We ran GGA-PBE on LaCoNi2B (Imma) and found that its maximum local spin moment is 0.000 μ_B.
When PbCoLiO₄ (Imma, No. 74) is calculated with r2SCAN meta-GGA, the maximum local spin moment is 0.000 μ_B.
When FeLiF₃ (Cmc2₁, No. 36) is calculated with AM05, the maximum local spin moment is 3.317 μ_B.
When Mn₂Li₃Na₁₁O₉ (P3, No. 143) is calculated with PBE+U, the maximum local spin moment is 4.530 μ_B.
When Ni₅Sc₃B₂ (P4/mbm, No. 127) is calculated with GGA-PBE, the maximum local spin moment is 0.000 μ_B.
We ran GGA-PBE on Co₇AgO₈ (R3̄m, No. 166) (+3% axial strain along [0001] at fixed cross-section) and found that its maximum local spin moment is 2.446 μ_B, its E(ε) − E(0) is 5.667 meV per atom and its stress along the uniaxial loading direction (positive for tension) is 6.263 GPa.
When AgGdS₂ (R3m, No. 160) (biaxially strained by -3.6% in the (0001) plane) is calculated with DFT-LDA, the maximum local spin moment is 6.882 μ_B.
When ReTiS₂Se₂ (P6̄m2, No. 187) (biaxially strained by -1.5% in the (0001) plane) is calculated with LAK (remark: doubtful), the maximum local spin moment is 0.818 μ_B.
We ran r2SCAN meta-GGA on PtCr₂NiO₆ (Cmmm, No. 65) and found that its maximum local spin moment is 2.700 μ_B.
When VAg₅O₄ (Pmn2₁, No. 31) is calculated with r2SCAN meta-GGA, the maximum local spin moment is 0.000 μ_B.
When CsMnI3 (P63/mmc) is calculated with r2SCAN meta-GGA, the maximum local spin moment is 4.460 μ_B. When it is measured, the ordered moment is 3.7 μB (for Mn, at a low temperature, by neutron scattering).
We ran PBE+D3(BJ) on VSnS4 (P3m1) (-1.5% biaxial strain in the (0001) plane) and found that its maximum local spin moment is 1.085 μ_B, its E(ε) − E(0) is 4.985 meV per atom and its average of the two in-plane principal stresses (tension taken as positive) is -2.644 GPa.
When VMnNa₂O₄ (C2/m, No. 12) is calculated with r2SCAN meta-GGA, the maximum local spin moment is 4.380 μ_B.
When rutile NiF2 (P42/mnm) (+1.6% biaxial strain in the (001) plane) is calculated with r2SCAN meta-GGA, the maximum local spin moment is 1.741 μ_B, the E(ε) − E(0) is 2.745 meV per atom and the average of the two in-plane principal stresses (tension taken as positive) is 2.846 GPa. In experiments on unstrained NiF2 (rutile, P42/mnm), the ordered moment is 2 μB (for Ni).
We ran GGA-PBE on Al₄CuCdO₈ (F4̄3m, No. 216) (+2% biaxial strain parallel to (001), zero out-of-plane strain) and found that its maximum local spin moment is 0.588 μ_B, its E(ε) − E(0) is 8.701 meV per atom and its average of the two in-plane principal stresses (tension taken as positive) is 6.875 GPa.
When Sr4ReCrO8 (P4/mmm) is calculated with r2SCAN meta-GGA, the maximum local spin moment is 2.520 μ_B.
We ran PBE+U on V₅In₃O₁₄ (P31m, No. 157) and found that its maximum local spin moment is 0.000 μ_B.
We ran r2SCAN meta-GGA on Ti₂MnO₅ (Cmcm, No. 63) and found that its maximum local spin moment is 4.460 μ_B.
When NbEuO₃ (Pm3̄m, No. 221) is calculated with GGA-PBEsol, the maximum local spin moment is 6.611 μ_B.
When SnMn₃ (P6₃/mmc, No. 194) is calculated with GGA-PBEsol, the maximum local spin moment is 1.611 μ_B. Measurements on it find an ordered moment of 3 μB (for Mn, by neutron diffraction).
We ran HSE06 hybrid DFT on CrV₃O₈ (Cmmm, No. 65) (biaxially strained by +0.5% in the (001) plane) and found that its maximum local spin moment is 2.310 μ_B.
When Fe₅Ta₃B₂ (P4/mbm, No. 127) is calculated with GGA-PBE, the maximum local spin moment is 0.340 μ_B.
We ran DFT-LDA on SnCuO₂ (Imma, No. 74) (lattice fixed to that of CdSnO₂) and found that its maximum local spin moment is 0.000 μ_B.
We ran GGA-PBE on FeHfGe₂ (Immm, No. 71) and found that its maximum local spin moment is 1.270 μ_B.